| crystal | symmetry | system | experiment | theory | result |
|---|---|---|---|---|---|
| YCuMg5 | P4/mmm | - | - | r²SCAN-L | electronic DOS in a window of about ±0.2 eV centered on the Fermi energy 0.615 states/eV per atom |
| NbPt₃ | No. 221 | biaxially strained by -0.5% in the (001) plane | - | r²SCAN+SOC | electronic DOS in a window of about ±0.2 eV centered on the Fermi energy 1.281 states/eV per atom; average band velocity magnitude at E_F 2.306 10⁵ m/s; E(ε) − E(0) 0.755 meV atom⁻¹; mean in-plane stress σ_∥ (positive = tensile) -1.589 GPa |
| ScZrRuZn | No. 216 | - | - | AM05 | electronic DOS in a window of about ±0.2 eV centered on the Fermi energy 0.718 states/eV per atom |
| In3GaP2Sb2 | R3m | +3.6% biaxial strain in the (0001) plane, other dimensions held | - | SG4 | electronic DOS in a window of about ±0.2 eV centered on the Fermi energy 0.045 states/eV per atom; E(ε) − E(0) 27.18 meV atom⁻¹; mean in-plane stress σ_∥ (positive = tensile) 3.989 GPa |
| SnSiGe₂ | No. 160 | biaxially strained by -3% in the (0001) plane | - | r2SCAN | electronic DOS in a window of about ±0.2 eV centered on the Fermi energy 0.050 states/eV per atom; E(ε) − E(0) 23.44 meV atom⁻¹; mean in-plane stress σ_∥ (positive = tensile) -5.144 GPa |
| WRu₂Ni | No. 139 | - | - | OFR2 | electronic DOS in a window of about ±0.2 eV centered on the Fermi energy 1.073 states/eV per atom; average band velocity magnitude at E_F 3.916 10⁵ m/s |
| Cd₄SnTe₅ | No. 71 | fixed Pb₄SnTe₅ cell | - | PBEsol | electronic DOS in a window of about ±0.2 eV centered on the Fermi energy 0.238 states/eV per atom |
| D03-ordered Fe₃Al | - | biaxially strained by +2% in the (001) plane | unstrained Fe3Al (Fm-3m): ordered moment 2.18 μB (for Fe, the larger of two Fe sites' moments) | PBEsol | electronic DOS in a window of about ±0.2 eV centered on the Fermi energy 0.911 states/eV per atom; average band velocity magnitude at E_F 2.462 10⁵ m/s; DOS spin polarization near E_F -37.13 %; highest spin moment of any atom 2.371 Bohr magnetons; E(ε) − E(0) 3.803 meV atom⁻¹; mean in-plane stress σ_∥ (positive = tensile) 2.955 GPa |
| Ir₄Cu₃ | No. 146 | - | - | HSE06 | electronic DOS in a window of about ±0.2 eV centered on the Fermi energy 0.676 states/eV per atom |
| MnP-type NiSi | Pnma | - | - | SOGGA | electronic DOS in a window of about ±0.2 eV centered on the Fermi energy 0.255 states/eV per atom |
| NiCu3Al2 | Cmmm | - | - | optB88-vdW | electronic DOS in a window of about ±0.2 eV centered on the Fermi energy 0.370 states/eV per atom |
| LaIrGa₃ | No. 107 | fixed LaNiGa₃ cell | - | optB88-vdW | electronic DOS in a window of about ±0.2 eV centered on the Fermi energy 0.566 states/eV per atom |
| Ti₆O | No. 162 | - | - | TPSS | electronic DOS in a window of about ±0.2 eV centered on the Fermi energy 0.733 states/eV per atom |
| ZrPt₂Se₆ | No. 164 | under 8 GPa | - | MGGAC | electronic DOS in a window of about ±0.2 eV centered on the Fermi energy 0.120 states/eV per atom |
| B35 FeGe | - | biaxially strained by +3% in the (10-10) plane | unstrained FeGe (hexagonal, P6/mmm): ordered moment 1.67 μB (for Fe, 4.2 K) | HISS | electronic DOS in a window of about ±0.2 eV centered on the Fermi energy 0.262 states/eV per atom; DOS spin polarization near E_F 13.46 %; highest spin moment of any atom 3.014 Bohr magnetons; E(ε) − E(0) 18.35 meV atom⁻¹; mean in-plane stress σ_∥ (positive = tensile) 5.857 GPa |
| Pt₂Al | No. 225 | - | - | BLYP | electronic DOS in a window of about ±0.2 eV centered on the Fermi energy 0.288 states/eV per atom; average band velocity magnitude at E_F 10.16 10⁵ m/s |
| TiSTe | No. 187 | under 1.5 GPa | - | HSE06+D3(BJ) | electronic DOS in a window of about ±0.2 eV centered on the Fermi energy 0.454 states/eV per atom; DOS spin polarization near E_F 14.88 %; highest spin moment of any atom 0.086 Bohr magnetons |
| CaLaPd₂As₂ | No. 164 | +3.6% strain along the [11-20] axis, no transverse cell relaxation | - | r²SCAN+D3(BJ) | electronic DOS in a window of about ±0.2 eV centered on the Fermi energy 0.316 states/eV per atom; E(ε) − E(0) 14.04 meV atom⁻¹; uniaxial normal stress (compression negative) 5.879 GPa |
| SrCuP | No. 194 | - | - | r²SCAN-L | electronic DOS in a window of about ±0.2 eV centered on the Fermi energy 0.065 states/eV per atom |
| IrAl₃ | No. 223 | - | - | HSE06 | electronic DOS in a window of about ±0.2 eV centered on the Fermi energy 0.119 states/eV per atom |
| Cu3Au-type Pt₃In | - | - | - | HISS+SOC | electronic DOS in a window of about ±0.2 eV centered on the Fermi energy 0.514 states/eV per atom; average band velocity magnitude at E_F 4.463 10⁵ m/s |
| ZrMo2B2 | I4/mmm | on the lattice of ZrV2B2 | - | PBEsol | electronic DOS in a window of about ±0.2 eV centered on the Fermi energy 0.289 states/eV per atom; free-carrier plasma energy averaged over all directions 6.547 eV; ħω_p,ab 6.719 eV; c-axis unscreened plasma energy 6.187 eV; ρ × λ (directional average) 9.622 10⁻¹⁶ Ω m²; ρλ figure of merit for basal-plane transport 9.431 10⁻¹⁶ Ω m² |
| PdCu₄Sb | No. 216 | - | - | PBEsol | electronic DOS in a window of about ±0.2 eV centered on the Fermi energy 0.395 states/eV per atom |
| ZrGe | No. 63 | biaxially strained by -3% in the (001) plane | - | LDA | electronic DOS in a window of about ±0.2 eV centered on the Fermi energy 0.312 states/eV per atom; average band velocity magnitude at E_F 4.444 10⁵ m/s; E(ε) − E(0) 26.73 meV atom⁻¹; mean in-plane stress σ_∥ (positive = tensile) -8.104 GPa |